Calculations on BiGaNaI (space group P6₃mc) (at the lattice parameters of InGaBiI) with GGA-PBE yield an average nearest-neighbour interatomic distance of 2.850 angstrom and a Na-site bond length averaged over the 4 nearest neighbours of 3.057 angstrom.

Calculations on wurtzite-derived MgGeN₂ (biaxially strained by +2% in the (100) plane) with optB88-vdW yield a volume of 12 Å³/atom.

With revTPSS, we obtain for Pd (space group Fm-3m) (at a pressure of 6 GPa) a volume of 14 Å³/atom. Experimentally, Pd (Fm-3m) at ambient pressure has a volume of 14.75 Å³/atom (diffraction).

With GGA-PBEsol, we obtain for cubic MnCsF₃ a Hill-averaged shear modulus GH of 31.08 GPa, a Hill-averaged Young's modulus of 81.07 GPa, a maximum spin magnetic moment on a single atom of 4.152 μB, a ν (Hill average) of 0.304, an isotropic aggregate VP of 4.623 km/s and a transverse acoustic velocity vT in polycrystalline form of 2.452 km/s. In the lab, it shows an ordered moment of 4.77 μB (for Mn, 10 K, neutron powder diffraction).

With GGA-PBEsol, we obtain for Ag11CuSn4 (space group Amm2) a ΔEf of 0.0 eV atom⁻¹.

With GGA-PBE, we obtain for Ru₄GeSi₃ (space group R3) (under uniaxial strain of +1.5% in the [0001] direction, other dimensions fixed) a strain energy per atom of 3.233 meV/atom and a uniaxial normal stress (compression negative) of 5.145 GPa.

Calculations on MgCuSSe (space group P3m1) with vdW-DF-cx yield a density of states N(E) averaged over approximately EF ± 0.2 eV of 0.569 states/eV per atom and an average band velocity magnitude at EF of 3.305 10⁵ m/s.

Calculations on In₃NAsSb (space group P3m1) with r²SCAN yield a density of states N(E) averaged over approximately EF ± 0.4 eV of 0.124 states/eV per atom.

Calculations on Sc₂O₂Se (space group I4/mmm) with RPBE yield a volume of 15 Å³/atom.

With r²SCAN, we obtain for Cd3SnTe4 (space group I4/mmm) a volume of 29 Å³/atom.

Calculations on NiO (space group R-3m) (-2.4% uniaxial strain along [0001]) with GGA-PBEsol yield a computed energy band gap of 0.7 eV. Experiment gives unstrained NiO (R-3m) a band gap of 4.0 eV (powder, O K-edge x-ray emission and absorption).

With HSE06@PBE, we obtain for ZnLiPO₄ (space group I-4) a computed energy band gap of 6.2 eV.

With GGA-PBE, we obtain for FeNaAs (space group P4/nmm) ((001)-plane biaxial strain: -3%, cell clamped out of plane) a maximum spin magnetic moment on a single atom of 1.536 μB, a strain energy per atom of 13.21 meV/atom and an average in-plane stress (tensile positive) of -4.100 GPa. When unstrained FeNaAs (P4/nmm) is measured, the ordered moment is 0.17 μB (for Fe).

Calculations on NiCoSi₂ (space group Pmm2) (applied [001]–[010] shear of +4.5%) with r²SCAN yield a net magnetic moment μ of 0.1 μ_B/atom.

Calculations on a sheet of BiPSeTe₂ with revPBE yield a computed energy band gap of 0.6 eV.

With GGA-PBEsol, we obtain for TaSn₂GeO₈ (space group Pmm2) a volume of 11 Å³/atom.